{"formula": "α-boron", "case": "under biaxial strain of -2.4% in the (10-10) plane", "xc": "HSE06@PBE", "calculated band-gap energy [eV]": 1.8, "experimental value": "unstrained B (phase not stated): band gap = 1.55 eV (298 K)"}
{"formula": "InGaN2", "sg": "R3m", "case": "+3% uniaxial strain along [0001]", "xc": "DFT-PBEsol", "volume [Å3/atom]": 14}
{"formula": "inverse perovskite Sc3InC", "xc": "DFT-PBEsol", "remark": "without LO-TO splitting", "top zone-centre optical mode [cm^-1]": 451}
{"formula": "tetragonal Cd2HgSeTe2", "sg": "I-4m2", "xc": "PET-OMat-S (machine-learned potential)", "remark": "without LO-TO splitting", "top zone-centre optical mode [cm^-1]": 153}
{"formula": "hexagonal LaCu2", "sg": "P6/mmm", "xc": "PW91", "D(E) averaged from about 0.2 eV below to about 0.2 eV above E_F [states/eV per atom]": 0.624, "mean carrier speed at the Fermi energy [10⁵ m/s]": 5.340}
{"formula": "Cu", "sg": "Fm-3m", "xc": "DFT-r2SCAN", "volume [Å3/atom]": 11, "experimental value": "volume = 11.81 Å³/atom (diffraction)"}
{"formula": "orthorhombic VWSi4", "sg": "Cmmm", "xc": "DFT-PBEsol", "bulk resistivity at room temperature [μΩ cm]": 13}
{"formula": "trigonal HfWVC3", "sg": "P3m1", "xc": "DFT-PBEsol", "D(E) averaged from about 0.2 eV below to about 0.2 eV above E_F [states/eV per atom]": 0.457, "G_Hill [GPa]": 195.9, "Hill-averaged Young's modulus [GPa]": 486.4, "stiffness matrix element C11 [GPa]": 555.1, "stiffness matrix element C12 [GPa]": 147.8, "stiffness matrix element C13 [GPa]": 226.2}
{"formula": "tetragonal TiWN", "sg": "I4_1md", "xc": "PET-OMat-S (machine-learned potential)", "formation enthalpy [eV atom⁻¹]": -0.8}
{"formula": "AlN (aluminum nitride)", "case": "under biaxial strain of +1.5% in the (0001) plane", "xc": "LDA (VWN)", "direction-averaged hole mass m_h (harmonic mean) [m₀]": 0.656}
{"formula": "WC-type hafnium monosulfide", "xc": "DFT-r2SCAN", "calculated band-gap energy [eV]": 0.0}
{"formula": "Ag (silver)", "case": "+1.5% (001) biaxial strain, out-of-plane dimension fixed", "xc": "PBEsol+SOC", "mean carrier speed at the Fermi energy [10⁵ m/s]": 13.98, "E_strained − E_unstrained [meV per atom]": 4.916, "mean biaxial stress (tension positive) [GPa]": 3.209}
{"formula": "D03 LaMg3", "xc": "DFT-PBEsol", "D(E) averaged from about 0.2 eV below to about 0.2 eV above E_F [states/eV per atom]": 0.526, "free-carrier plasma energy averaged over all directions [eV]": 4.053, "product of resistivity and electron mean free path, averaged over directions [10⁻¹⁶ Ω m²]": 16.63}
{"formula": "CaAl2Si2-type BaCd2As2", "sg": "P-3m1", "xc": "DFT-PBEsol", "formation enthalpy [eV atom⁻¹]": -0.6}
{"formula": "trigonal Al2PAs", "sg": "P3m1", "case": "under biaxial strain of +2.4% in the (0001) plane", "xc": "DFT-PBE", "E_strained − E_unstrained [meV per atom]": 12.92, "mean biaxial stress (tension positive) [GPa]": 3.753}
{"formula": "tetragonal InBN2", "sg": "P-4m2", "case": "under biaxial strain of -1% in the (001) plane", "xc": "PET-OMat-S (machine-learned potential)", "volume [Å3/atom]": 10}
{"formula": "NaCl-type scandium phosphide", "case": "at 8 gigapascals", "xc": "DFT-PBEsol", "volume [Å3/atom]": 17, "experimental value": "ScP (Fm-3m) at ambient pressure: volume = 18.74 Å³/atom (diffraction)"}
{"formula": "CaGaGeH", "sg": "P3m1", "xc": "DFT (LDA)", "volume [Å3/atom]": 16, "experimental value": "volume = 17.90 Å³/atom (diffraction)"}
{"formula": "trigonal TiMoN", "sg": "P3m1", "xc": "DFT-PBE", "volume [Å3/atom]": 12}
{"formula": "trigonal GaAlP2", "sg": "P3m1", "case": "under biaxial strain of +2% in the (0001) plane", "xc": "GFN1-xTB (tight binding)", "volume [Å3/atom]": 23}
{"formula": "trigonal KTiS2", "sg": "P-3m1", "xc": "DFT-PBEsol", "D(E) averaged from about 0.2 eV below to about 0.2 eV above E_F [states/eV per atom]": 0.656, "mean carrier speed at the Fermi energy [10⁵ m/s]": 2.875, "G_Hill [GPa]": 37.71, "Hill-averaged Young's modulus [GPa]": 94.08, "stiffness matrix element C11 [GPa]": 107.7, "stiffness matrix element C12 [GPa]": 33.63}
{"formula": "tetragonal PtAgCu2", "sg": "I-4m2", "xc": "DFT-PBE", "D(E) averaged from about 0.2 eV below to about 0.2 eV above E_F [states/eV per atom]": 0.339, "mean carrier speed at the Fermi energy [10⁵ m/s]": 8.006}
{"formula": "O3-NaScO2", "case": "+2% (0001) biaxial strain, out-of-plane dimension fixed", "xc": "DFT-r2SCAN", "calculated lowest direct bandgap [eV]": 5.156}
{"formula": "hcp lutetium", "case": "at 2 gigapascals", "xc": "DFT-PBEsol", "calculated band-gap energy [eV]": 0.0, "experimental value": "Lu (P63/mmc) at ambient pressure: band gap = 0 eV (a metal, no gap)"}
{"formula": "famatinite (Cu3SbS4)", "xc": "vdW-DF2", "D(E) averaged from about 0.2 eV below to about 0.2 eV above E_F [states/eV per atom]": 0.520}
{"formula": "rutile tin dioxide", "case": "under biaxial strain of -0.8% in the (001) plane", "xc": "DFT (LDA)", "direction-averaged hole mass m_h (harmonic mean) [m₀]": 1.428, "E_strained − E_unstrained [meV per atom]": 1.510, "mean biaxial stress (tension positive) [GPa]": -2.608}
{"formula": "CsCl-type SrCd", "case": "+2.25% shear deformation between [001] and [110]", "xc": "DFT-PBEsol", "D(E) averaged from about 0.2 eV below to about 0.2 eV above E_F [states/eV per atom]": 0.683, "mean carrier speed at the Fermi energy [10⁵ m/s]": 5.744, "E_strained − E_unstrained [meV per atom]": 1.072, "shear stress [GPa]": 0.497}
{"formula": "Heusler LuPd2In", "sg": "Fm-3m", "xc": "PET-OMAD-S (machine-learned potential)", "formation enthalpy [eV atom⁻¹]": -0.8}
{"formula": "cubic La3ScN", "sg": "Pm-3m", "xc": "DFT-PBEsol", "remark": "without LO-TO splitting", "top zone-centre optical mode [cm^-1]": 257}
{"formula": "tetragonal AuInSn", "sg": "P4/nmm", "xc": "SevenNet-0 (machine-learned potential)", "minimum optical phonon frequency ω_min at the Γ point (imaginary modes negative) [cm^-1]": 28.16}
{"formula": "half-Heusler titanium nickel tin", "sg": "F-43m", "case": "at 2.5 gigapascals", "xc": "DFT-PBEsol", "m_e* [m₀]": 0.74, "experimental value": "TiNiSn (half-Heusler, F-43m): electron mass = 1.9 m_e (polycrystal, 1.3e+19 carriers per cm³, 298 K, density-of-states, derived from Seebeck coefficient and carrier density, minor Ti6Sn5 and Sn phases, Seebeck and Hall)"}
{"formula": "cubic Ca3CdO4", "sg": "Pm-3m", "xc": "PET-OMAD-S (machine-learned potential)", "B_0 [GPa]": 115}